First-principles data

* MgAuSb (F-43m): LAK (remark: doubtful) density of states within about 0.4 eV of the Fermi energy 0.116 states/eV per atom
* GaAlSb2 (I-42d): PET-OMAD-S (machine-learned potential) Voigt–Reuss–Hill shear modulus 28.10 GPa, E_VRH 70.60 GPa, c11 73.40 GPa, c12 35.68 GPa, c13 35.63 GPa, c33 73.56 GPa
* NaTaN2 (R-3m, no. 166): MS2 (remark: doubtful: it includes the strain energy of another functional's geometry) formation enthalpy -0.92 eV/atom
* 3C-SiC (F-43m, no. 216), 20 GPa: GFN1-xTB (tight binding) directionally averaged hole effective mass (harmonic mean) 0.735 m0; vs experiment: SiC (3C, F-43m) at ambient pressure: hole mass = 0.45 m_e
* AgCuAl2 (P3m1, no. 156): PBEsol B_0 108 GPa
* Cu2O (Pn-3m, no. 224), -1.5% biaxial (001) strain at constant perpendicular cell length: SCAN directionally averaged hole effective mass (harmonic mean) 0.383 m0, strain energy E_s 6.172 meV per atom, half-trace of the in-plane stress tensor (compression negative) -4.448 GPa; vs experiment: unstrained Cu2O (Pn-3m): hole mass = 0.7 m_e
* HfNbSi2 (P4/mmm, no. 123): PW91 density of states within about 0.2 eV of the Fermi energy 0.614 states/eV per atom, average band velocity magnitude at E_F 4.004 10⁵ m/s
* Cs2PtC2 (P-3m1, no. 164): HSE06 computed band gap 1.85 eV
* NbWC (P4/nmm, no. 129): r2SCAN D_calc 12.20 g/cc, average nearest-neighbour interatomic distance 2.100 angstrom, lattice constant a 3.211 angstrom, lattice constant c 7.623 angstrom, mean radius of the first coordination shell around the tungsten site 2.075 angstrom
* diamond (C), 3 GPa: HSE06@PBE computed minimum direct energy gap 6.964 eV; vs experiment: C (diamond, Fd-3m) at ambient pressure: smallest direct gap = 7.3 eV (Γ25'v to Γ15c)
* vacancy-ordered double perovskite Cs2WCl6 (Fm-3m): LAK (remark: doubtful: it includes the strain energy of another functional's geometry) formation enthalpy -1.67 eV/atom; vs experiment: formation enthalpy = -1446 kJ/mol (298 K, combustion calorimetry)
* CaCl2 (Fm-3m, no. 225): r2SCAN V/N 25.1 Å³/atom; vs experiment: CaCl2 (Pnnm): volume = 28.09 Å³/atom (diffraction)